Simulation summary

Q: What does GGA-PBEsol give for a neutral Pd vacancy (site 3 of 5) in NbFePd14 (space group P4/mmm) (32-atom cell)?
A: The DOS within ~0.4 eV of EF is 1.073 states/eV per atom, the electron spin polarization in an energy window around EF is -10.87 % and the largest on-site spin moment is 3.316 μ_B.

Q: What does LAK give for a neutral Cu-on-Al antisite (8-fold site) in Co3CuAl4 (space group P4/mmm) (32-atom cell)?
A: The DOS within ~0.4 eV of EF is 0.337 states/eV per atom.

Q: What does HISS give for a neutral Hf-on-Te antisite (next to 3 Hf) in HfPtTe4 (space group P-3m1) (24-atom cell)?
A: The DOS within ~0.4 eV of EF is 0.329 states/eV per atom.

Q: What does optB88-vdW give for Mo3TaSe8 (space group #6) (remark: doubtful: the average over energy may be far from the value at the Fermi level itself, and can even change the other way)?
A: The DOS within ~0.4 eV of EF is 0.357 states/eV per atom.

Q: What does r²SCAN give for substitutional Rh on the Ru site (Rh_{Ru}) in CsCl-type RuTi (site fraction 1/16)?
A: The DOS within ~0.4 eV of EF is 0.328 states/eV per atom.

Task: estimate the r²SCAN result for substitutional P on the N site (P_{N}) in ordered Sc1.5In0.5N (space group #194) (25% P substitution).
Answer: DOS within ~0.4 eV of EF 0.324 states/eV per atom

Task: estimate the r2SCAN+SOC result for a neutral Pt self-interstitial (Pt_{i}) in SnAlPt5 (space group #123) (28-atom host supercell).
Answer: DOS within ~0.4 eV of EF 0.426 states/eV per atom

Q: What does r²SCAN give for the neutral Ru vacancy (V_{Ru}) (site 1 of 3) in PdRu3Sc4 (space group #123) (32-atom host supercell)?
A: The DOS within ~0.4 eV of EF is 0.543 states/eV per atom.

Task: estimate the r²SCAN result for substitutional Cu on the Cr site (Cu_{Cr}) in In5CrMg (space group #123) (site fraction 1/4).
Answer: DOS within ~0.4 eV of EF 0.380 states/eV per atom, electron spin polarization in an energy window around EF -2.55 %, total magnetic moment per cell 3.549 μ_B and largest on-site spin moment 3.694 μ_B

Task: estimate the r2SCAN+rVV10 result for substitutional Pd on the Pt site (Pd_{Pt}) (site 3 of 3) in Pt5Co3 (space group #123) (10% Pd substitution).
Answer: DOS within ~0.4 eV of EF 0.783 states/eV per atom, electron spin polarization in an energy window around EF -54.08 %, total magnetic moment per cell 16.14 μ_B and largest on-site spin moment 2.248 μ_B

Task: estimate the GGA-PBEsol result for a neutral Au vacancy in Pd6Au2Ag (space group C2/m) (36-atom cell).
Answer: DOS within ~0.4 eV of EF 1.282 states/eV per atom

Q: What does EV93 give for RuMoTa4C2N4 (space group #8)?
A: The DOS within ~0.4 eV of EF is 0.426 states/eV per atom.

Q: What does HSE give for substitutional Pd on the Rh site (Pd_{Rh}) (4-fold site) in Rh6YSi4 (space group #187) (site fraction 1/18)?
A: The DOS within ~0.4 eV of EF is 0.255 states/eV per atom.

Q: What does DFT-LDA give for the neutral Ge vacancy (V_{Ge}) in HgCu2GeSe2Te2 (space group #42) (32-atom host supercell)?
A: The DOS within ~0.4 eV of EF is 0.470 states/eV per atom.

Q: What does GGA-PBEsol give for substitutional Cl on the S site (Cl_{S}) (site 1 of 2) in Zr6B2CS3 (space group #2) (site fraction 1/9)?
A: The DOS within ~0.4 eV of EF is 0.339 states/eV per atom.

Q: What does HSE give for a neutral Zr-on-Hf antisite (site 1 of 2) in Al4Hf2ZrC6 (space group R3m) (52-atom cell)?
A: The DOS within ~0.4 eV of EF is 0.094 states/eV per atom.

Q: What does WC give for substitutional Ag on the Si site (Ag_{Si}) in Pt2Si (space group #139) (site fraction 1/8)?
A: The DOS within ~0.4 eV of EF is 0.296 states/eV per atom.

Task: estimate the MS-PBEl result for substitutional In on the Sn site (In_{Sn}) (next to 6 S) in SnZrS2Te2 (space group #156) (site fraction 1/8).
Answer: DOS within ~0.4 eV of EF 0.303 states/eV per atom

Q: What does r²SCAN give for a neutral F vacancy in K2AgCuF6 (space group I4/mmm) (30-atom cell)?
A: The DOS within ~0.4 eV of EF is 0.317 states/eV per atom.

Q: What does rev-vdW-DF2 give for substitutional Te on the Se site (Te_{Se}) (2-fold site) in a sheet of SnWS2Se2 (25% Te substitution)?
A: The DOS within ~0.4 eV of EF is 0.418 states/eV per atom.

Task: estimate the GGA-PBEsol result for Mo6PtGa (space group Pm-3).
Answer: DOS within ~0.4 eV of EF 0.677 states/eV per atom

As measured, FeB (Pnma) has an ordered moment of 1.1 μB (for Fe, 4 K, magnetisation).
Q: What does HSE give for FeB (space group #63)?
A: The DOS within ~0.4 eV of EF is 0.240 states/eV per atom, the electron spin polarization in an energy window around EF is -20.80 % and the largest on-site spin moment is 3.004 μ_B.

Task: estimate the HSE result for substitutional Bi on the Si site (Bi_{Si}) (6-fold site) in Cu4Yb3Si4 (space group #12) (site fraction 1/12).
Answer: DOS within ~0.4 eV of EF 0.499 states/eV per atom

Task: estimate the r2SCAN+SOC result for substitutional Ru on the Zr site (Ru_{Zr}) (8-fold site) in Mn5Si3-type Zr5Si3 (10% Ru substitution).
Answer: DOS within ~0.4 eV of EF 0.530 states/eV per atom

Task: estimate the r2SCAN-L result for Pt2FeTi (space group #123) (remark: doubtful).
Answer: DOS within ~0.4 eV of EF 0.519 states/eV per atom, electron spin polarization in an energy window around EF -72.41 % and largest on-site spin moment 2.508 μ_B

Q: What does r²SCAN give for substitutional Mg on the Ag site (Mg_{Ag}) (site 3 of 4) in Ag2Pt3 (space group #1) (site fraction 1/12)?
A: The DOS within ~0.4 eV of EF is 0.737 states/eV per atom.

Q: What does GGA-PBEsol give for InPd2SbBi (space group #12)?
A: The DOS within ~0.4 eV of EF is 0.357 states/eV per atom, the GH is 26.66 GPa, the modulus of elasticity (Hill average) is 73.08 GPa, the frequency of the highest optical mode at Γ in the computed cell is 187.7 cm^-1, the Poisson's ratio (Voigt–Reuss–Hill average) is 0.371 and the polycrystalline longitudinal sound velocity is 3.630 km/s.

Task: estimate the GGA-PBEsol result for Ga2Sn2Bi (space group I4/mmm).
Answer: DOS within ~0.4 eV of EF 0.527 states/eV per atom

Q: What does r²SCAN give for a neutral C vacancy (site 8 of 8) in Ta3Si5C8 (space group Pm) (32-atom cell)?
A: The DOS within ~0.4 eV of EF is 0.339 states/eV per atom.

Q: What does WC give for the neutral Sc vacancy (V_{Sc}) in InSc3 (space group #221) (32-atom host supercell)?
A: The DOS within ~0.4 eV of EF is 1.367 states/eV per atom.

Q: What does r²SCAN give for the neutral Al vacancy (V_{Al}) (18-fold site) in AlCrZrC (space group #187) (32-atom host supercell)?
A: The DOS within ~0.4 eV of EF is 0.401 states/eV per atom, the electron spin polarization in an energy window around EF is 12.50 %, the total magnetic moment per cell is 15.55 μ_B and the largest on-site spin moment is 2.155 μ_B.

Task: estimate the r²SCAN result for AgPt2B (space group #11).
Answer: DOS within ~0.4 eV of EF 0.245 states/eV per atom